[LDA] Ti-Mo-Ru compound Ti₃MoRu₂ (P4/mmm, no. 123) (remark: doubtful: it includes the strain energy of another functional's geometry): formation energy = -0.51 eV per atom
[PET-OMat-S (machine-learned potential)] Ni₃AsS (Pmc2₁, no. 26): volume = 14.0 Å³ per atom
[SG4] CaNb2O6 (C2/m), (010) surface, 3.8 Å film: ionization energy = 7.02 eV
[PBEsol] MgLa2Y (C2/m), (100) surface, 7.8 Å film: surface energy = 0.90 J/m²
[HSE06] wurtzite zinc monoselenide (P6₃mc, no. 186), lead substitutional on zinc, site fraction 1/18: lattice constant a = 4.065 Å, lattice constant c = 6.690 Å, mean distance from the doped site to its 4 nearest neighbours = 2.869 Å, change in volume per atom = 3.217 %
[r²SCAN] In6AlP3As4 (Cm), S substituting for As (site 4 of 4), 1 in 12: substitution energy = -1.41 eV
[HSE06] Ir-Rh-Pd compound IrRhPd (P-3m1, no. 164), (10-11) facet, 9.2 Å thick: density of states within about 0.2 eV of the Fermi level = 0.911 states/eV per atom
[HSE12s] C15 NbCo2 (Fd-3m), La substituting for Nb, 1 in 8: density of states within about 0.4 eV of the Fermi level = 0.720 states/eV per atom
[r²SCAN] In₂O₃ (indium sesquioxide) (C2/m, no. 12): calculated band gap = 1.51 eV; vs measured: In2O3 (Ia-3): optical gap 3.7 eV (roughly, the onset of strong absorption, above a weak onset, at an unstated temperature)
[optB88-vdW] Mg2AuIn (P4/mmm), neutral Mg vacancy, 32-atom cell, from the pure elements (remark: doubtful: it includes the strain energy of another functional's geometry): formation energy = 0.97 eV
[optB86b-vdW] Sc₂HfNiCu₂Al₃ (Amm2, no. 38), (010) facet, 17.9 Å thick: work function = 3.73 eV
[MACE-MPA-0 (machine-learned potential)] Cr3Fe2Ir4 (Immm) (remark: not the ground state; doubtful: the cell and its end members may not have kept one structure): energy of mixing from Fe5Ir4 and Cr5Ir4 in the I4/mmm structure = -45.33 meV/atom
[r²SCAN] Sc-Ru-Co compound Sc₆RuCo (I4/mmm, no. 139), (100) facet, 4.4 Å thick: density of states within about 0.2 eV of the Fermi level = 0.874 states/eV per atom, spin polarisation near the Fermi level = -4.81 %, largest spin moment on one atom = 1.292 μB
[r²SCAN] indium cobalt titanium sulfide InCoTiS₃ (P2₁/m, no. 11), cadmium substitutional on titanium, site fraction 1/6: density of states within about 0.4 eV of the Fermi level = 0.291 states/eV per atom, spin polarisation near the Fermi level = -35.52 %, net spin moment of the cell = 13.04 μB, largest spin moment on one atom = 2.095 μB
[GAM] Sc-Ti compound ScTi₃ (Pmmn, no. 59), (001) facet, 5.2 Å thick: work function = 3.13 eV
[MGGAC] MgO (magnesium monoxide) (Fm-3m, no. 225), gallium substitutional on magnesium, site fraction 1/16: net spin moment of the cell = 0.967 μB, largest spin moment on one atom = 0.406 μB
[PET-OMat-S (machine-learned potential)] Na2CoS2 (Ibam), Sb substituting for S, 1 in 12: substitution energy = 1.84 eV
[PBEsol] BaRhO₆I (P312, no. 149), (11-20) facet, 7.9 Å thick: electron affinity = 4.78 eV
[HSE06] Ba3SrO4 (Amm2) (remark: doubtful: the cell and its end members may not have kept one structure): energy of mixing from BaO and SrO in the P42/mnm structure = 7.262 meV/atom
[PBEsol] CeHg3 (P63/mmc): formation energy = -0.37 eV per atom
[r²SCAN] BaNi4O8 (R-3m), W substituting for Ni (site 1 of 2), 6.25% W: lattice constant a = 5.703 Å, lattice constant c = 18.86 Å, mean distance from the doped site to its 6 nearest neighbours = 1.923 Å, change in volume per atom = 0.281 %
[PBEsol] Rh-Pt-Ga compound Rh₄PtGa₅ (P4/mmm, no. 123), (110) facet, 8.3 Å thick: surface energy = 1.49 J/m²
[HSEsol] La-Pd-Zn-Al compound La₃Pd₆Zn₂Al (P-3m1, no. 164): calculated band gap = 0.00 eV
[HSE06] Mg3Pt7, (100) film, about 14 Å thick ({110} on the underlying cubic axes), with In for the outermost Mg: work function = 4.42 eV
[HISS] palladium gold oxide PdAuO₂ (P6₃/mmc, no. 194), indium substitutional on gold, site fraction 1/8 (remark: doubtful: the cell isn't fully relaxed): density of states within about 0.4 eV of the Fermi level = 0.354 states/eV per atom
[r²SCAN] Pd-Cu-In compound Pd₈Cu₂In (C2/m, no. 12): density of states within about 0.4 eV of the Fermi level = 0.865 states/eV per atom
[r²SCAN+SOC] Pt-Au-Cu-In compound PtAuCuIn (I-4m2, no. 119): volume = 16.0 Å³ per atom
[LDA] Sc-Zn-Al compound Sc₃Zn₄Al₂ (C2/m, no. 12), (001) facet, 14.5 Å thick: work function = 3.39 eV
[PET-MAD-S 1.6 (machine-learned potential)] copper germanide Cu₅Ge (Cmmm, no. 65), neutral copper-on-germanium antisite, 36-atom supercell, Ge-rich conditions: formation energy = -0.14 eV
[PBEsol] cobalt nickel telluride CoNiTe₄ (C2/m, no. 12), (010) facet, 5.7 Å thick: work function = 4.76 eV
[r²SCAN+D3(BJ)-ATM] CsRbZn2P2 (P-3m1), (11-20) surface, 4.1 Å film: calculated smallest direct gap = 1.699 eV
[r²SCAN+SOC] Ti-Mo-Ga compound Ti₃MoGa₂ (P4/mmm, no. 123), (110) facet, 6.8 Å thick: surface energy = 1.99 J/m²